When InGaB2N4 (I-42m) is calculated with r2SCAN, the lattice parameter a is 4.088 Å, the unit-cell parameter c is 8.834 Å, the ρ_calc is 5.899 g/cc, the nearest-neighbor distance averaged over all atoms is 1.750 Å, the shortest Ga nearest-neighbour distance is 1.939 Å and the distance from Ga to its farthest first-shell neighbor is 1.939 Å.
We ran HSE06 on orthorhombic perovskite YInO3 ((001) biaxial strain, ε = -1.5%) and found that its lattice parameter a is 5.693 Å, its cell parameter along the b axis is 8.023 Å, its unit-cell parameter c is 5.546 Å, its ρ_calc is 6.600 g/cc, its nearest-neighbor distance averaged over all atoms is 2.157 Å and its shortest In nearest-neighbour distance is 2.123 Å.
When 6H-ZnS (at a pressure of 4.5 GPa) is calculated with r2SCAN, the lattice parameter a is 3.744 Å, the unit-cell parameter c is 18.38 Å, the ρ_calc is 4.351 g/cc, the nearest-neighbor distance averaged over all atoms is 2.294 Å, the shortest S nearest-neighbour distance is 2.293 Å and the distance from S to its farthest first-shell neighbor is 2.298 Å. As measured, ZnS (6H, P63mc) at ambient pressure has a = 3.813, c = 18.69 Å and a density of 4.099 g/cm³.
When Hf2CoN (Cmcm, No. 63) (-2.4% [010] uniaxial strain) is calculated with r2SCAN, the lattice parameter a is 3.150 Å, the cell parameter along the b axis is 15.41 Å, the unit-cell parameter c is 4.502 Å, the ρ_calc is 13.07 g/cc, the nearest-neighbor distance averaged over all atoms is 2.295 Å and the shortest Co nearest-neighbour distance is 2.454 Å.
We ran r2SCAN on Mg3ZnO4 (Imm2, No. 44) and found that its lattice parameter a is 3.475 Å, its cell parameter along the b axis is 8.460 Å, its unit-cell parameter c is 6.009 Å, its ρ_calc is 3.803 g/cc and its nearest-neighbor distance averaged over all atoms is 2.002 Å.
When Rb2SCl6 (Fm-3m) (-0.5% uniaxial strain along [111]) is calculated with r2SCAN, the lattice parameter a is 9.942 Å, the ρ_calc is 2.810 g/cc, the nearest-neighbor distance averaged over all atoms is 2.595 Å, the shortest Rb nearest-neighbour distance is 3.510 Å, the distance from Rb to its farthest first-shell neighbor is 3.525 Å and the mean transverse normal strain is 0.106 %.
When In2AlN3 (P-3m1, No. 164) is calculated with r2SCAN, the lattice parameter a is 3.150 Å, the unit-cell parameter c is 7.807 Å, the ρ_calc is 7.390 g/cc, the nearest-neighbor distance averaged over all atoms is 2.204 Å, the shortest In nearest-neighbour distance is 2.283 Å and the distance from In to its farthest first-shell neighbor is 2.311 Å.
When WSi3C4 (Amm2, No. 38) is calculated with r2SCAN, the lattice parameter a is 3.069 Å, the cell parameter along the b axis is 6.348 Å, the unit-cell parameter c is 9.130 Å, the ρ_calc is 5.903 g/cc, the nearest-neighbor distance averaged over all atoms is 1.902 Å and the shortest Si nearest-neighbour distance is 1.879 Å.
We ran r2SCAN on SnSiC (P-3m1, No. 164) (-1.5% [1-100] uniaxial strain) and found that its lattice parameter a is 3.616 Å, its unit-cell parameter c is 9.291 Å, its ρ_calc is 4.969 g/cc, its nearest-neighbor distance averaged over all atoms is 2.024 Å, its shortest C nearest-neighbour distance is 1.560 Å and its distance from C to its farthest first-shell neighbor is 1.560 Å.
When K2NiF4-type Ca2SiO4 is calculated with r2SCAN, the lattice parameter a is 3.566 Å, the unit-cell parameter c is 11.64 Å, the ρ_calc is 3.864 g/cc and the nearest-neighbor distance averaged over all atoms is 1.941 Å. As measured, it has a = 3.564, c = 11.66 Å (K2NiF4 type, synthesized at 22-26 GPa, powder X-ray diffraction). As measured, Ca2SiO4 (β, P21/c) has a density of 3.28 g/cm³ (293 K).
We ran r2SCAN on MoGeSi (C2/m, No. 12) and found that its lattice parameter a is 8.633 Å, its cell parameter along the b axis is 3.262 Å, its unit-cell parameter c is 6.527 Å, its ρ_calc is 7.673 g/cc, its nearest-neighbor distance averaged over all atoms is 2.623 Å and its β (conventional cell) is 112.1 deg.
When CuGaI4 (I-4, No. 82) (at a pressure of 0.5 GPa) is calculated with HSE06, the lattice parameter a is 6.285 Å, the unit-cell parameter c is 11.41 Å, the ρ_calc is 4.722 g/cc, the nearest-neighbor distance averaged over all atoms is 2.579 Å, the shortest Ga nearest-neighbour distance is 2.570 Å and the distance from Ga to its farthest first-shell neighbor is 2.570 Å. Experimentally, CuGaI4 (I-4) at ambient pressure has a = 6.123, c = 11.497 Å (diffraction).
We ran HSE06 on In4GaP4Sb (Imm2, No. 44) and found that its lattice parameter a is 4.193 Å, its cell parameter along the b axis is 4.195 Å, its unit-cell parameter c is 29.82 Å, its ρ_calc is 4.905 g/cc, its nearest-neighbor distance averaged over all atoms is 2.545 Å and its shortest Sb nearest-neighbour distance is 2.754 Å.
We ran r2SCAN on In2GaAl3P6 (P31m) and found that its lattice parameter a is 6.859 Å, its unit-cell parameter c is 6.510 Å, its ρ_calc is 3.544 g/cc, its nearest-neighbor distance averaged over all atoms is 2.391 Å and its mean bond length at the In site for 4-fold coordination is 2.529 Å.
We ran r2SCAN on spinel TiS2 and found that its lattice parameter a is 9.813 Å, its ρ_calc is 3.149 g/cc, its nearest-neighbor distance averaged over all atoms is 2.427 Å and its mean bond length at the Ti site for 6-fold coordination is 2.427 Å. As measured, TiS2 (P-3m1) has a density of 3.22 g/cm³ (approximate).
When Sn3Ge5 (P-4m2, No. 115) ((110) biaxial strain, ε = -0.75%) is calculated with r2SCAN, the lattice parameter a is 4.251 Å, the unit-cell parameter c is 11.97 Å, the ρ_calc is 5.522 g/cc, the nearest-neighbor distance averaged over all atoms is 2.586 Å, the shortest Ge nearest-neighbour distance is 2.517 Å and the distance from Ge to its farthest first-shell neighbor is 2.631 Å.
When Fe3GaSi2 (P6/mmm, No. 191) ((0001) biaxial strain, ε = -0.8%) is calculated with r2SCAN, the lattice parameter a is 4.876 Å, the unit-cell parameter c is 3.883 Å, the ρ_calc is 6.093 g/cc, the nearest-neighbor distance averaged over all atoms is 2.405 Å, the shortest Si nearest-neighbour distance is 2.398 Å and the distance from Si to its farthest first-shell neighbor is 2.398 Å.
When anatase-type ZrO2 (I41/amd, No. 141) ((110) biaxial strain, ε = -1.2%) is calculated with r2SCAN, the lattice parameter a is 4.021 Å, the unit-cell parameter c is 10.58 Å, the ρ_calc is 4.784 g/cc, the nearest-neighbor distance averaged over all atoms is 2.073 Å, the shortest O nearest-neighbour distance is 2.073 Å and the distance from O to its farthest first-shell neighbor is 2.143 Å. When unstrained ZrO2 (phase not stated) is measured, the density is 5.827 g/cm³.
When La2AgIn3 (P3m1, No. 156) is calculated with r2SCAN, the lattice parameter a is 4.917 Å, the unit-cell parameter c is 7.983 Å, the ρ_calc is 7.253 g/cc, the nearest-neighbor distance averaged over all atoms is 3.038 Å, the shortest In nearest-neighbour distance is 2.879 Å and the distance from In to its farthest first-shell neighbor is 3.817 Å.
When Cs2Pb2STe2 (C2/m, No. 12) is calculated with r2SCAN, the lattice parameter a is 15.51 Å, the cell parameter along the b axis is 5.385 Å, the unit-cell parameter c is 8.683 Å, the ρ_calc is 5.151 g/cc, the nearest-neighbor distance averaged over all atoms is 3.073 Å and the β (conventional cell) is 120.7 deg.
When Co2TaSi2 (Fmmm, No. 69) is calculated with r2SCAN, the lattice parameter a is 5.078 Å, the cell parameter along the b axis is 5.080 Å, the unit-cell parameter c is 9.651 Å, the ρ_calc is 9.472 g/cc, the nearest-neighbor distance averaged over all atoms is 2.315 Å and the mean bond length at the Ta site for 16-fold coordination is 2.897 Å.
We ran r2SCAN on TaS (P63/mmc, No. 194) and found that its lattice parameter a is 3.248 Å, its unit-cell parameter c is 6.694 Å, its ρ_calc is 11.57 g/cc, its nearest-neighbor distance averaged over all atoms is 2.513 Å and its mean bond length at the Ta site for 6-fold coordination is 2.513 Å. Experiment gives TaS (phase not stated) a density of 9.2 g/cm³.
When Li2PtSb (F-43m, No. 216) is calculated with PBEsol, the lattice parameter a is 6.277 Å, the ρ_calc is 8.884 g/cc and the nearest-neighbor distance averaged over all atoms is 2.718 Å.
We ran r2SCAN on SrIrNi (Imma, No. 74) and found that its lattice parameter a is 5.249 Å, its cell parameter along the b axis is 5.372 Å, its unit-cell parameter c is 7.578 Å, its ρ_calc is 10.52 g/cc and its nearest-neighbor distance averaged over all atoms is 2.795 Å.
We ran r2SCAN on ZnSnP2 (P-4m2) (+2% biaxial strain in the (001) plane) and found that its lattice parameter a is 4.082 Å, its unit-cell parameter c is 5.518 Å, its ρ_calc is 4.442 g/cc, its nearest-neighbor distance averaged over all atoms is 2.429 Å, its shortest P nearest-neighbour distance is 2.391 Å and its distance from P to its farthest first-shell neighbor is 2.541 Å. In the lab, unstrained ZnSnP2 (chalcopyrite, I-42d) shows a density of 4.53 g/cm³ (from lattice constants).
We ran r²SCAN+D3(BJ) on As4Te3 (R-3m, No. 166) (at a pressure of 1.5 GPa) and found that its lattice parameter a is 3.966 Å, its unit-cell parameter c is 38.18 Å, its ρ_calc is 6.539 g/cc and its nearest-neighbor distance averaged over all atoms is 2.761 Å.
When α-Ga2O3 is calculated with r2SCAN, the lattice parameter a is 4.998 Å, the unit-cell parameter c is 13.47 Å, the ρ_calc is 6.407 g/cc, the nearest-neighbor distance averaged over all atoms is 1.932 Å and the mean bond length at the Ga site for 6-fold coordination is 2.004 Å. Experimentally, it has a = 4.979, c = 13.429 Å (α (corundum type), 297 K, X-ray diffraction) and a density of 6.48 g/cm³ (α, 293 K).
We ran r2SCAN on Ga2AsSb (P3m1, No. 156) (at a pressure of 4 GPa) and found that its lattice parameter a is 4.083 Å, its unit-cell parameter c is 13.48 Å, its ρ_calc is 5.738 g/cc, its nearest-neighbor distance averaged over all atoms is 2.477 Å, its shortest Sb nearest-neighbour distance is 2.548 Å and its distance from Sb to its farthest first-shell neighbor is 2.610 Å.
We ran r2SCAN on CV2 (P-3m1, No. 164) and found that its lattice parameter a is 2.877 Å, its unit-cell parameter c is 4.502 Å, its ρ_calc is 5.861 g/cc, its nearest-neighbor distance averaged over all atoms is 2.017 Å, its shortest C nearest-neighbour distance is 2.017 Å and its distance from C to its farthest first-shell neighbor is 2.017 Å. Experiment gives CV2 (P-3m1) a = 2.9, c = 4.587 Å (Mo2C type) and a density of 5.75 g/cm³ (Mo2C type, x-ray).
We ran PBEsol on MnNiO2 (Cmmm) (at 4 GPa) (remark: doubtful) and found that its lattice parameter a is 5.952 Å, its nearest-neighbor distance averaged over all atoms is 2.070 Å, its shortest Ni nearest-neighbour distance is 2.064 Å and its distance from Ni to its farthest first-shell neighbor is 2.121 Å.
We ran r2SCAN on RbCdClBr2 (P21/m, No. 11) ((001) biaxial strain, ε = +0.75%) and found that its lattice parameter a is 8.737 Å, its cell parameter along the b axis is 4.297 Å, its unit-cell parameter c is 8.913 Å, its ρ_calc is 3.973 g/cc, its nearest-neighbor distance averaged over all atoms is 2.754 Å and its shortest Br nearest-neighbour distance is 2.773 Å.
We ran r2SCAN on Ta4CuNi2 (Cmmm, No. 65) and found that its lattice parameter a is 4.891 Å, its cell parameter along the b axis is 8.438 Å, its unit-cell parameter c is 5.000 Å, its ρ_calc is 14.56 g/cc and its nearest-neighbor distance averaged over all atoms is 2.552 Å.